Calculated properties

CdZnNb2O7 (#5)
functional: PBE
formation enthalpy: -2.1 eV/atom

PtSSe (#11), ultrathin sheet, 2 ML
functional: PBE+D3(BJ)
ionization potential: 5.1 eV

Ti3CN2 (I4/mmm), neutral N vacancy, 30-atom cell
functional: r²SCAN
avg. 1NN radial relaxation around the defect (+ outward, − inward): 0.094 angstrom
greatest distance moved by any host atom: 0.109 angstrom

beta-GaAlO3, (1 0 0) facet, slab thickness = 11.8 Å
functional: rSCAN
ionization potential: 7.6 eV

rutile hafnium oxide
functional: r²SCAN
formation enthalpy: -3.8 eV/atom
expt.: HfO2 (phase not stated): formation enthalpy = -273.6 kcal/mol (298.15 K, combustion calorimetry)

WCrN2 (#146)
functional: r²SCAN
formation enthalpy: -0.4 eV/atom

Al3N2P (Imm2)
functional: PBE
lattice parameter along the a axis: 3.344 angstrom
unit cell dimension b: 10.14 angstrom
cell parameter along the c axis: 4.716 angstrom

α-lead(II) oxide (#129), ultrathin sheet, 4 ML
functional: HSE06@PBE
calculated lowest direct band-gap energy E_dir: 2.929 eV
expt.: bulk PbO (P4/nmm): smallest direct gap = 2.84 eV (300 K, optical absorption)

cesium hexachlorogermanate (#225), neutral Cs interstitial (Cs_i), 36-atom supercell, referenced to the pure elements
functional: LDA
formation energy E_f: 0.6 eV

NaCl-type indium arsenide, (0 0 1) facet, slab thickness = 14.4 Å
functional: LDA
electron work function: 4.9 eV
expt.: InAs (zincblende, F-43m): work function = 4.55 eV

Ge5STe4 (#8), (0 1 0) facet, slab thickness = 8.3 Å
functional: revPBE
ionization potential: 4.7 eV

NaLaZr2O6 (#121)
functional: PBEsol
atomic volume: 13 Å³ per atom

1T-tin diselenide, ultrathin sheet, 3 ML
functional: HSEsol
calculated lowest direct band-gap energy E_dir: 1.518 eV
expt.: bulk SnSe2 (CdI2 type (C6), P-3m1): smallest direct gap = 1.62 eV (direct transition, optical absorption)

Nb2W2Mo (#12), (1 0 0) facet, slab thickness = 12.9 Å
functional: LDA
mean nearest-neighbour distance: 2.620 angstrom
film thickness t from the outermost nuclear positions: 11.30 angstrom
smallest interatomic separation: 2.523 angstrom

Si5GeSn4 (#160)
functional: PBE
formation enthalpy: 0.1 eV/atom

Ge2COS (Cc)
functional: PBE
atomic volume: 18 Å³ per atom